First-principles data

compound	symmetry	case	theory	remark	result	experiment
lanthanum orthoniobate	P4/nbm, no. 125	-	Hartree-Fock	-	lowest optical phonon frequency at Γ (imaginary shown as negative) 63.53 cm-1	-
Au2GeSSe2	Cmc21, no. 36	-	GW (G₀W₀@r2SCAN)	-	theoretical lowest direct bandgap 1.980 eV	-
Sc6Os3RuAu2	I4mm	-	PET-OMAD-S (machine-learned potential)	-	Hill shear modulus 58.87 GPa; polycrystalline Young's modulus (Hill) 154.8 GPa; highest zone-center phonon frequency of the computed cell 317.7 cm-1; mixing enthalpy with respect to P4/mmm Sc3Ru2Au and P4/mmm Sc3Os2Au 0.775 meV per atom; ν_VRH 0.314; speed of sound (longitudinal, polycrystalline) 4.451 km s⁻¹	-
TiSi4C5	R3m, no. 160	-	LDA	-	reciprocal of the direction-averaged inverse hole effective mass 0.763 m_0	-
Cs3TaS2Se2	Fmm2, no. 42	(001) plane strained biaxially by +2%, remaining dimensions unchanged	r²SCAN	without LO-TO splitting	ω_max(Γ) 429 cm-1	-
α-WSnO4	-	-	HSE	without LO-TO splitting	ω_max(Γ) 1000 cm-1	highest zone-centre phonon = 778 cm⁻¹ (powder, micro-Raman spectroscopy)
Sc2GaC	R3m, no. 160	-	GGA-PBEsol	-	elastic Debye temperature θD 404.3 K	-
Al6PAs4Sb	P3m1, no. 156	keeping the Ga6PAs4Sb lattice	PET-OMat-S (machine-learned potential)	-	lowest optical phonon frequency at Γ (imaginary shown as negative) 39.92 cm-1	-
LaScGa2	P4/mmm, no. 123	+0.5% [001] uniaxial strain	HISS	without LO-TO splitting	ω_max(Γ) 208 cm-1	-
B2PSb	P-4m2, no. 115	sheared by +3.38% between the [110] and [001] axes	GGA-PBEsol	-	theoretical lowest direct bandgap 0.675 eV	-
Mo3Co2Ni	P-6m2, no. 187	-	r²SCAN	-	average volume per atom 13 A^3/atom	-
AlPt2Zn2Ga2	R-3m, no. 166	-	LDA	-	DOS near EF (about ±0.2 eV) 0.312 states/eV per atom	-
rhombohedral scandium(III) fluoride	R-3c, no. 167	-	GGA-PBEsol	-	Hill shear modulus 30.65 GPa; polycrystalline Young's modulus (Hill) 67.91 GPa; stiffness matrix element C11 66.78 GPa; stiffness matrix element C12 -13.21 GPa; stiffness matrix element C13 24.82 GPa; stiffness matrix element C33 72.91 GPa	-
Ti2Nb2C3N	Cmmm, no. 65	-	GGA-PBEsol	without LO-TO splitting	ω_max(Γ) 730 cm-1	-
NaCd2InS4	I-42m, no. 121	-	LDA	-	average electron effective mass 0.17 m_0	-
TaTiMo2P4	Pmm2	-	PET-OMAD-S (machine-learned potential)	-	K0 192 GPa	-